Computed values

compound, symmetry, system, theory, remark, result, expt.
enargite Cu3AsS4, -, +0.8% (001) biaxial strain, PET-MAD-S 1.6 (machine-learned potential), -, "strain energy per atom 1.225 meV per atom; average in-plane normal stress (+ tensile, − compressive) 1.296 GPa", -
Si3GeP4SeO, P1, -, MACE-MPA-0 (machine-learned potential), -, lowest optical phonon frequency at Γ (imaginary shown as negative) 59.95 cm^-1, -
HfZr2NbO8 (hafnium zirconium niobium oxide), I-4, -, PBE, -, density 7.080 g/cm3; average nearest-neighbour interatomic distance 2.032 Å; unit cell dimension a 5.102 Å; lattice constant c 10.49 Å; mean bond length between the Nb site and its 4 nearest neighbours 1.975 Å, -
germanium(II) sulfide (GeS), Fm-3m, in the unit cell of GeSe, HSE06, -, calculated energy band gap 0.5 eV, "unstrained GeS (orthorhombic, Pnma): band gap = 1.65 eV (direct)"
InAl2P3 (indium aluminum phosphide), P3m1, under uniaxial strain of +1% in the [1-100] direction, HSE06@PBE, -, calculated minimum direct band gap 2.489 eV, -
Mg2Zr3O8 (magnesium zirconium oxide), P6_3mc, -, r²SCAN+rVV10, doubtful: it includes the strain energy of another functional's geometry, heat of formation -3.5 eV atom⁻¹, -
Pb3Ti2SnO9, Pm, +2.25% biaxial strain in the (001) plane, r2SCAN, -, largest Ti–ligand distance in the first coordination shell 2.295 Å; strain perpendicular to the (001) plane -1.428 %, -
FeB-type titanium monosilicide, -, +2.4% (100) biaxial strain, PBE, -, calculated energy band gap 0.0 eV, "unstrained TiSi (Pnma): band gap = 0 eV (metallic, no gap)"
CdZnW2O8 (cadmium zinc tungsten oxide), P2, -, PBEsol, -, minimum distance from Cd to its nearest neighbors 2.197 Å; largest Cd–ligand distance in the first coordination shell 2.334 Å, -
Cr2Nb2C3 (chromium niobium carbide), I4/mmm, -, PBEsol, -, unit cell dimension a 4.190 Å; lattice constant c 8.575 Å; density 7.188 g/cm3; average nearest-neighbour interatomic distance 2.045 Å, -
ZnIn2GeO6, P-6m2, -, r2SCAN, -, density 6.422 g/cm3; average nearest-neighbour interatomic distance 1.957 Å; unit cell dimension a 3.401 Å; mean bond length between the Ge site and its 5 nearest neighbours 1.890 Å, -
CaBe2Ge2-type LaIr2Si2, -, under uniaxial strain of +2% in the [001] direction, PBEsol, -, V/N 17 Å^3/atom, unstrained LaIr2Si2 (I4/mmm): volume = 17.18 Å³/atom (diffraction)
Ge7Si, P3m1, -, PBE, -, unit cell dimension a 4.042 Å; lattice constant c 13.26 Å; density 4.749 g/cm3; average nearest-neighbour interatomic distance 2.466 Å; minimum distance from Ge to its nearest neighbors 2.425 Å; largest Ge–ligand distance in the first coordination shell 2.515 Å, -
Cs2Ge2Cl3Br3, Cm, at a pressure of 1 GPa, PBEsol, -, unit cell dimension a 7.535 Å; b lattice parameter 7.522 Å; lattice constant c 10.69 Å; density 4.151 g/cm3; average nearest-neighbour interatomic distance 2.745 Å; minimum distance from Br to its nearest neighbors 2.585 Å, -
SnPbGe2, Pmm2, -2.4% biaxial strain in the (100) plane, PBEsol, -, largest Pb–ligand distance in the first coordination shell 2.835 Å; strain perpendicular to the (100) plane 2.550 %, -
ZrNiAl-type YPdAl, -, -, PBE, doubtful: it includes the strain energy of another functional's geometry, heat of formation -0.9 eV atom⁻¹, -
Na2CrFeF6 (sodium chromium iron fluoride), C2/m, -2% (001) biaxial strain, PBE, -, largest F–ligand distance in the first coordination shell 2.328 Å; strain perpendicular to the (001) plane 1.460 %, -
W2MoSi6 (tungsten molybdenum silicide), C2/m, -1% (010) biaxial strain, PBEsol, without LO-TO splitting, highest phonon wavenumber at q = 0 (without LO–TO splitting) 462 cm^-1, -
Rh-Co-Ag compound RhCo2Ag, P3m1, -, PET-OMat-S (machine-learned potential), -, shear modulus (VRH average) 64.53 GPa; aggregate Young's modulus Y (VRH) 170.6 GPa; elastic modulus C11 278.3 GPa; elastic modulus C12 126.5 GPa; elastic modulus C13 92.16 GPa; elastic modulus C33 263.0 GPa, -
Co6HfZr2Si6 (cobalt hafnium zirconium silicide), C2/m, -0.8% (001) biaxial strain, r2SCAN, -, "density of states within about 0.4 eV of the Fermi energy 0.476 states/eV per atom; strain energy per atom 2.310 meV per atom; average in-plane normal stress (+ tensile, − compressive) -3.467 GPa", -
molybdenum diboride (MoB2), P6_3/mmc, at a pressure of 4 GPa, PBE, -, V/N 9 Å^3/atom, MoB2 (P6/mmm) at ambient pressure: volume = 8.14 Å³/atom (diffraction)
3C-SiC, F-43m, +1.5% biaxial strain in the (001) plane, PBEsol+D3, -, electron effective mass 0.30 m_0, "unstrained SiC (zincblende, F-43m): electron mass = 0.31 m_e"
TaNbC (tantalum niobium carbide), P3m1, -, PBEsol, -, density of states within about 0.2 eV of the Fermi energy 0.304 states/eV per atom; avg. Fermi velocity vF 3.191 10⁵ m/s, -
Ge2SbAsTe5, P3m1, -, GW (G0W0 from PBE), "doubtful: the step to a band edge, which was taken from another method's bands, may not hold here", calculated minimum direct band gap 0.328 eV, -
HfMoO5 (hafnium molybdenum oxide), Pmn2_1, under uniaxial strain of +1.2% in the [010] direction, SevenNet-l3i5+D3(BJ) (machine-learned potential), -, strain energy per atom 1.516 meV per atom; applied uniaxial stress (σ > 0 for tension) 2.792 GPa, -
Pd-Ni-In compound PdNiIn3, P3m1, under uniaxial strain of +0.75% in the [11-20] direction, WC, -, density of states within about 0.2 eV of the Fermi energy 0.309 states/eV per atom, -
baddeleyite-type NbNO, -, under uniaxial strain of -1.5% in the [001] direction, PBE, -, calculated minimum direct band gap 1.722 eV, "NbNO (P21/c): optical gap = 2.1 eV (at an unstated temperature, on a film)"
Co-Ga compound CoGa3, P4_2/mnm, under uniaxial strain of -1% in the [001] direction, PBEsol, -, unit cell dimension a 6.184 Å; lattice constant c 6.289 Å; density 7.404 g/cm3; average nearest-neighbour interatomic distance 2.340 Å; minimum distance from Ga to its nearest neighbors 2.339 Å; largest Ga–ligand distance in the first coordination shell 2.843 Å, "unstrained CoGa3 (P42/mnm): a = 6.23, c = 6.431 Å"
cubic double perovskite barium zinc tungstate, -, "+2.4% strain along [110], no Poisson relaxation", PBEsol, -, lowest optical phonon frequency at Γ (imaginary shown as negative) 81.74 cm^-1; ⟨ε∞⟩ 4.981; directionally averaged long-wavelength refractive index 2.232, -
YSc2InN4 (yttrium scandium indium nitride), I-4m2, under uniaxial strain of -3% in the [110] direction, PBE0, -, calculated energy band gap 2.3 eV, -
α-PbO2-type tin(IV) oxide, -, -, PBEsol, -, calculated energy band gap 0.9 eV, "SnO2 (Pbcn): band gap = 3.74 eV (film, optical transmission)"
RuIr2NbO8 (ruthenium iridium niobium oxide), Cmmm, -, PBE, -, V/N 11 Å^3/atom, -